1. hexagonal Li₈SiO₆ (P6₃cm, No. 185): HSE06@PBE calculated direct band gap 6.361 eV
2. hexagonal La₂O₃, (10-10) in-plane biaxial strain of -0.75%: PBEsol volume per atom 15.8 A^3/atom [lab value: unstrained La2O3 (Ia-3): volume 18.62 Å³/atom (diffraction)]